Simulation summary

[DFT-r2SCAN] cobalt gallium germanide Co4Ga3Ge [#123], -0.5% uniaxial strain along [110]: average transverse strain = 0.163 %
[HISS+SOC] HgPbTeSe [Pmm2]: calculated bandgap = 0.27 eV
[DFT-HSE06] Ba2PtO4 [Cmmm]: volume = 19.2 Å³/atom
[DFT (LDA)] Pb2HfGeO8 [#35]: formation enthalpy = -2.00 eV per atom
[Stillinger-Weber (force field)] ordered CdS0.25Te0.75 [#31]: bulk modulus B0 = 46 GPa
[DFT-r2SCAN] rock-salt RbI [Fm-3m]: volume = 50.7 Å³/atom [observed: volume = 49.47 Å³/atom (diffraction)]
[DFT-PBEsol] iron zinc germanide Fe6ZnGe [#123], +0.8% biaxial strain in the (001) plane: volume = 11.6 Å³/atom
[DFT-PBEsol] ordered Mo0.125W0.875 [#123] (remark: doubtful): DOS near EF (about ±0.2 eV) = 0.517 states/eV per atom
[rVV10] RhO2F6 [#2], at 2 GPa: cell parameter a = 4.738 Å, cell parameter along the b axis = 4.899 Å, unit-cell edge length c = 4.954 Å, crystallographic density Dx = 3.745 g/cc, mean NN distance = 1.723 Å, minimum first-shell distance around Rh = 1.872 Å
[DFT-r2SCAN] ordered HgSe0.2Te0.8 [#82]: crystallographic density Dx = 7.726 g/cc, mean NN distance = 2.766 Å, cell parameter a = 10.26 Å, unit-cell edge length c = 6.500 Å, ⟨d⟩ from the Hg site to its 4 NNs = 2.813 Å
[SevenNet-0 (machine-learned potential)] PtSrGe2Si [#107]: formation enthalpy = -0.66 eV per atom
[evGW0@r2SCAN] gallium aluminum nitride GaAl2N3 [#71], +1.5% biaxial strain in the (010) plane, other dimensions held: calculated smallest direct gap = 4.288 eV [observed: GaAl2N3 (alloy, P63mc): band gap = 4.87 eV (film, optical transmittance and reflectance)]
[DFT-HSE06] Bi2Au3La3SbH3 [#146]: calculated smallest direct gap = 0.867 eV
[BEEF-vdW] HfTi2N [Cmmm]: DOS near EF (about ±0.2 eV) = 0.449 states/eV per atom, ⟨vF⟩ = 3.517 10⁵ m/s
[rVV10] VF2Cl2 [#13], at 6 GPa: net magnetic moment μ = 0.20 μ_B/atom
[DFT-r2SCAN] copper silicide Cu4Si [#87]: volume = 11.6 Å³/atom